{"formula": "rutile-type zirconium(IV) oxide", "xc": "r2SCAN", "density [g/cm³]": 5.302, "mean distance to the nearest neighbour [Å]": 2.105, "lattice constant a [Å]": 4.868, "lattice constant c [Å]": 3.257, "mean distance from the Zr site to its 6 nearest neighbours [Å]": 2.106, "measured": "ZrO2 (phase not stated): density 6.1 g/cm³ (structural zirconia ceramic)"}
{"formula": "trigonal ordered W0.5Mo0.5S1.5Se0.5", "sg": "P3m1, trigonal", "xc": "PET-OMAD-S+D3(BJ) (machine-learned potential)", "volume [Å³/atom]": 17.0}
{"formula": "rhombohedral germanium(II) telluride", "xc": "r2SCAN+rVV10", "lowest optical phonon at the zone centre (negative if imaginary) [cm⁻¹]": 95.23}
{"formula": "cubic ordered AlSb0.25As0.75", "sg": "P-43m, cubic", "case": "(001) biaxial strain, ε = +1.5%", "xc": "PBE0", "theoretical band gap [eV]": 2.00}
{"formula": "hexagonal tin(IV) oxide", "sg": "P6222, hexagonal", "xc": "MACE-MPA-0 (machine-learned potential)", "volume [Å³/atom]": 23.0, "measured": "SnO2 (P42/mnm): volume 11.91 Å³/atom (diffraction)"}
{"formula": "tetragonal Co2Fe", "sg": "I4/mmm, tetragonal", "xc": "EAM (force field)", "remark": "without LO-TO splitting", "top optical phonon [cm-1]": 262}
{"formula": "β-brass (CuZn)", "sg": "Pm-3m", "case": "-3.6% biaxial strain in the (110) plane", "xc": "revTPSS", "theoretical band gap [eV]": 0.00, "measured": "unstrained CuZn (Pm-3m): band gap 0 eV (metallic, no gap)"}
{"formula": "orthorhombic Ti2SnO6", "sg": "C222, orthorhombic", "xc": "PBEsol", "theoretical smallest direct gap [eV]": 3.433}
{"formula": "BaTaSbO6", "sg": "F-43m", "xc": "MACE-MPA-0+D3(BJ) (machine-learned potential)", "remark": "without LO-TO splitting", "top optical phonon [cm-1]": 841}
{"formula": "ScPb2SbO6", "sg": "P4/mmm", "case": "at 2 GPa", "xc": "PBE", "volume [Å³/atom]": 13.6}
{"formula": "trigonal In2NP", "sg": "P3m1, trigonal", "case": "sheared by +3% between the [1-100] and [0001] axes", "xc": "PBE", "lowest optical phonon at the zone centre (negative if imaginary) [cm⁻¹]": 59.92}
{"formula": "tetragonal Ru2MoNb", "sg": "P4/mmm, tetragonal", "case": "(100) biaxial strain, ε = +0.75%", "xc": "PBEsol", "lattice constant c [Å]": 7.434, "density [g/cm³]": 10.79, "mean distance to the nearest neighbour [Å]": 2.707, "shortest distance from Ru to its first shell of neighbours [Å]": 2.675, "longest distance from Ru to its first shell of neighbours [Å]": 2.864, "strain normal to the (100) plane [%]": -0.655}
{"formula": "monoclinic Ga7BP8", "sg": "Pm, monoclinic", "xc": "LDA", "remark": "doubtful: it includes the strain energy of another functional's geometry", "energy of formation [eV/atom]": -0.34}
{"formula": "hexagonal zinc monoselenide", "sg": "P63mc, hexagonal", "case": "lattice fixed to that of ZnS", "xc": "GW (G0W0 from PBE)", "theoretical smallest direct gap [eV]": 3.197, "measured": "unstrained ZnSe (wurtzite, P63mc): band gap 2.8 eV"}
{"formula": "trigonal AlIn2As2Sb", "sg": "P3m1, trigonal", "case": "(0001) biaxial strain, ε = -1.6%", "xc": "PBEsol", "volume [Å³/atom]": 27.8}
{"formula": "rhombohedral AlBiO3", "sg": "R3m, rhombohedral", "case": "(0001) biaxial strain, ε = -1%", "xc": "PBE", "theoretical smallest direct gap [eV]": 2.980}
{"formula": "InGaSe3", "sg": "R32", "xc": "r2SCAN+D3(BJ)-ATM", "energy of formation [eV/atom]": -0.56}
{"formula": "rhombohedral ordered PbS0.75Se0.25", "sg": "R-3m, rhombohedral", "xc": "MS2", "theoretical band gap [eV]": 0.56}
{"formula": "monoclinic Ta2PtP3F3", "sg": "Cm, monoclinic", "xc": "PBE+D3(BJ)", "theoretical band gap [eV]": 0.48}
{"formula": "rhombohedral GaIn2ScO6", "sg": "R3, rhombohedral", "xc": "r2SCAN", "energy of formation [eV/atom]": -2.37}
{"formula": "trigonal TiAsCl", "sg": "P3m1, trigonal", "xc": "r2SCAN+rVV10", "remark": "doubtful", "mean electron mass [m_e]": 5.28}
{"formula": "tetragonal thorium digermanide", "sg": "I41/amd, tetragonal", "case": "(001) biaxial strain, ε = -0.75%", "xc": "SevenNet-0 (machine-learned potential)", "volume [Å³/atom]": 23.1}
{"formula": "trigonal ordered W0.75Mo0.25STe", "sg": "P3m1, trigonal", "case": "(0001) biaxial strain, ε = +1%", "xc": "rev-vdW-DF2", "volume [Å³/atom]": 21.7}
{"formula": "moissanite-6H (carborundum)", "case": "initial space group P63mc, form 2", "xc": "PBE", "remark": "doubtful: it includes the strain energy of another functional's geometry", "energy relative to the P3m1 structure [meV/atom]": -540.3}